First-principles data

[DFT-PBEsol] CoAsO4 (Pnc2), Sn substituting for As, 1 in 4: net spin moment of the cell = 1 μB, largest spin moment on one atom = 0.296 μB
[DFT (r2SCAN)] Cd3Mg3S2Se4 (Cm), neutral V_Mg (site 2 of 3), calculated in a cell of 36 atoms: mean outward shift of the defect site's first shell of neighbours = -0.030 Å, largest shift of a host atom = 0.179 Å
[DD-RSH-CAM] CdGa2O4 (cadmium gallate) (Ama2), N_O (site 1 of 3), 1-in-24 replacement: theoretical widest gap near the Fermi level = 3.934 eV, theoretical gap between filled and empty levels = 3.934 eV, net spin moment of the cell = 1 μB, largest spin moment on one atom = 0.677 μB [measured: undoped CdGa2O4 (Fd-3m): band gap = 3.5 eV (powder, diffuse reflectance)]
[hybrid DFT (HSE06)] Au2SiTe4, (101) film, about 10 Å thick (on the ordered crystal's own axes), with S for the outermost Te: theoretical band gap = 0.0 eV